DFT results

## CrB-type niobium monoboride, +1.5% (010) biaxial strain
r2SCAN+SOC results
volume per atom: 11.7 A^3/atom
experiment: unstrained NbB (Cmcm): volume 11.39 Å³/atom (diffraction)

## Al<sub>2</sub>Co<sub>3</sub>Zr (P4/mmm)
DFT-r2SCAN results
volume per atom: 12.7 A^3/atom

## BiCa<sub>2</sub>K<sub>2</sub>As (P4mm), +1.5% (001) biaxial strain
SevenNet-0 (machine-learned potential) results
volume per atom: 38.0 A^3/atom

## CuAuCo (P3m1)
WC results
volume per atom: 13.5 A^3/atom

## CuV<sub>3</sub> (Cmmm), at 5 gigapascals
PET-OMat-S (machine-learned potential) results
volume per atom: 12.7 A^3/atom

## Zn<sub>3</sub>Cd<sub>3</sub>S<sub>2</sub>Se<sub>4</sub> (P3m1)
vdW-DF3-opt1 results
volume per atom: 24.0 A^3/atom

## In<sub>5</sub>N<sub>4</sub>P (R3m)
r2SCAN+SOC results
volume per atom: 17.3 A^3/atom

## Cd<sub>2</sub>PAt (I-42d)
DFT-r2SCAN results
volume per atom: 33.3 A^3/atom

## KCsSe (R-3m)
DFT-PBEsol results
volume per atom: 42.1 A^3/atom

## Ba<sub>2</sub>GeO<sub>4</sub> (barium orthogermanate) (Ama2)
DFT-r2SCAN results
volume per atom: 18.0 A^3/atom

## Cu<sub>2</sub>NiBa (R3m)
PET-OMat-S (machine-learned potential) results
volume per atom: 21.0 A^3/atom

## In<sub>5</sub>NP<sub>2</sub>As<sub>2</sub> (R3m)
vdW-DF3-opt1 results
volume per atom: 24.6 A^3/atom

## AuC<sub>2</sub>N<sub>3</sub> (Cmcm)
HSE06+D3 results
volume per atom: 15.2 A^3/atom

## Sn2PbC (I-42d)
DFT-r2SCAN results
volume per atom: 24.9 A^3/atom

## Al<sub>4</sub>ZnCdO<sub>8</sub> (F-43m)
PET-OMAD-S (machine-learned potential) results
volume per atom: 10.0 A^3/atom

## AgAlO2 (Pna21), +1.5% uniaxial strain along [001]
PET-OMat-S (machine-learned potential) results
volume per atom: 13.2 A^3/atom
experiment: unstrained AgAlO2 (Pna21): volume 12.73 Å³/atom (diffraction)

## CdPb<sub>2</sub>Se<sub>2</sub>Te (P3m1)
DFT (LDA) results
volume per atom: 26.9 A^3/atom

## ZnPdLaGe<sub>2</sub> (I-4m2)
DFT-HSE06 results
volume per atom: 19.3 A^3/atom

## L12 PdNi<sub>3</sub>
rVV10 results
volume per atom: 12.3 A^3/atom

## rocksalt silver(I) bromide (Fm-3m)
DFT-PBEsol results
volume per atom: 22.9 A^3/atom
experiment: volume 24.07 Å³/atom (diffraction)

## Al<sub>3</sub>AgAs<sub>2</sub>Te<sub>2</sub> (P-4m2), +0.8% (100) biaxial strain
DFT-r2SCAN results
volume per atom: 26.9 A^3/atom

## SnTiTe<sub>4</sub> (P222<sub>1</sub>)
PET-MAD-S 1.6 (machine-learned potential) results
volume per atom: 31.1 A^3/atom

## TlKS<sub>3</sub> (Cmc2<sub>1</sub>)
DFT-PBEsol results
volume per atom: 25.4 A^3/atom

## BeHF (I212121)
DFT-HSE06 results
volume per atom: 11.0 A^3/atom

## VMoS<sub>2</sub>Se<sub>2</sub> (P-6m2)
r2SCAN+D3(BJ) results
volume per atom: 18.9 A^3/atom

## Au<sub>2</sub>PtCa (P4/mmm)
BLYP results
volume per atom: 20.4 A^3/atom

## AlIn<sub>3</sub>Sb<sub>2</sub>Te<sub>6</sub> (C2/m)
DFT (LDA) results
volume per atom: 29.1 A^3/atom

## SnBe<sub>2</sub>SiP<sub>4</sub> (I-4), +3% (001) biaxial strain
DFT-PBEsol results
volume per atom: 18.6 A^3/atom

## NiCo<sub>3</sub>Si<sub>2</sub> (P-4m2)
DFT-PBEsol results
volume per atom: 11.8 A^3/atom

## BiCdP (I2<sub>1</sub>2<sub>1</sub>2<sub>1</sub>)
PET-OMAD-S (machine-learned potential) results
volume per atom: 26.3 A^3/atom

## cubic potassium tantalum oxide
AM05 results
volume per atom: 12.6 A^3/atom
experiment: volume 12.69 Å³/atom (298 K, diffraction)

## Pb<sub>2</sub>Y (Cmcm), -1.5% (100) biaxial strain
DFT-PBEsol results
volume per atom: 27.1 A^3/atom
experiment: unstrained Pb2Y (Cmcm): volume 27.77 Å³/atom (diffraction)